Simulation summary

formula; symmetry; case; theory; remark; result; experimental value
MoSTe; -; Bi_Te in a sheet, 1 in 12; GGA-PBEsol; doubtful; work function φ 5.74 eV; -
ordered Hf0.5Ti0.5O2; No. 12; (100) slab, 18.3 Å film; GGA-PBE; -; ionization energy 5.72 eV; -
ordered RuGe0.5Si0.5; -; (100)-oriented film, about 10 Å thick, with Sn for the outermost Ge; GGA-PBE; -; density of electronic states g(E) within roughly 0.2 eV on either side of the Fermi level 0.784 states/eV per atom; -
PtPdTe4; P21/c; neutral Pt vacancy, 24-atom cell, from the pure elements; rVV10; doubtful; energy of formation 0.84 eV; -
ordered Ta0.5Nb0.5Ru; No. 123; (110) slab, 8.5 Å film; GGA-PBE; doubtful: it includes the strain energy of another functional's geometry; surface formation energy 2.48 J m⁻²; -
GeAsSe; -; neutral Se vacancy in a sheet, 24-atom cell; PBE+D3(BJ); -; "theoretical max. energy gap near E_F 1.278 eV; theoretical energy separation between the highest filled and lowest empty states 1.278 eV"; -
L11 NiCu; R-3m; (11-20) surface, 3.7 Å film; GGA-PBEsol; -; "mean nearest-neighbour distance 2.370 Å; extent of the slab's atomic coordinates along the surface normal 2.429 Å; minimum interatomic distance 2.257 Å"; -
PtPdSi; No. 6; -; PET-OMat-S (machine-learned potential); -; B_0 186 GPa; -
SnGeS2Se2; No. 6; -; SevenNet-0 (machine-learned potential); doubtful: it includes the strain energy of another functional's geometry; formation energy -0.26 eV per atom; -
GeSe2; No. 122; (110) slab, 12.9 Å film; r2SCAN+D3(BJ); -; ionization energy 6.40 eV; -
Al2FeCo3; P-3m1; -; EAM (force field); -; "Voigt–Reuss–Hill shear modulus 58.13 GPa; E_VRH 155.7 GPa; highest Gamma-point phonon wavenumber of the calculated cell 351.7 cm⁻¹; excess enthalpy over a mechanical mixture of Pm-3m FeCo and Pm-3m AlCo -78.84 meV per atom"; -
δ′-NbN; -; (10-10) slab, 5.1 Å film; GGA-PBE; doubtful: it includes the strain energy of another functional's geometry; surface formation energy 2.25 J m⁻²; -
alpha-Nb2C; No. 62; Nb_i×, 24-atom cell, C-rich; PET-OMat-S (machine-learned potential); -; energy of formation 7.13 eV; -
α-WSi2; -; -; GGA-PBEsol; -; "lattice parameter a 3.204 Å; c-axis lattice parameter 7.819 Å; density 9.929 g/cc; mean nearest-neighbour distance 2.595 Å; minimum interatomic distance 2.588 Å"; a = 3.212, c = 7.835 Å (MoSi2 type), density = 9.9 g/cm³ (300 K)
Cu4Zr3Si2; No. 189; As_Si, 16.7% As; GGA-PBE; -; density of electronic states g(E) within roughly 0.4 eV on either side of the Fermi level 0.420 states/eV per atom; -
Cu5Ni; No. 123; (110) slab, 3.6 Å film; GGA-PBE; doubtful: it includes the strain energy of another functional's geometry; surface formation energy 1.61 J m⁻²; -
Cu2PBr; No. 160; (11-20) slab, 5.5 Å film; GGA-PBE; doubtful: the cells may differ in a second way, such as a distortion that only some of them made, so their differences needn't come from the stated change; work function φ 4.88 eV; -
ordered Sn0.5Ge0.5Se; No. 26; isolated sheet, 1 layer; SCAN; -; conduction-band effective mass 0.41 mₑ; -
NaH; Fm-3m; -; GGA-PBEsol; -; B_0 24 GPa; bulk modulus = 19.4 GPa (powder, high-pressure X-ray diffraction)
SnTiS3Se; No. 156; Sn_Ti×, 24-atom cell, from the pure elements; r2SCAN meta-GGA; doubtful: it includes the strain energy of another functional's geometry; energy of formation 3.44 eV; -
WMoN2; I4mm; (110) surface, 4.0 Å film; GGA-PBE; -; density of electronic states g(E) within roughly 0.2 eV on either side of the Fermi level 0.440 states/eV per atom; -
alpha-InCuSe2; -; (110) slab, 6.2 Å film; PW91; doubtful: it includes the strain energy of another functional's geometry; surface formation energy 0.32 J m⁻²; -
TaSnSe4; P-3m1; neutral Se vacancy (next to 3 Ta), 24-atom cell, from the pure elements; SevenNet-0 (machine-learned potential); doubtful: it includes the strain energy of another functional's geometry; energy of formation 1.89 eV; -
Al5ScN6; No. 146; V_Al× (site 2 of 3), 24-atom cell; rev-vdW-DF2; -; "net spin magnetization integrated over the cell 3.001 Bohr magnetons; largest atomic spin magnetic moment 0.509 Bohr magnetons"; -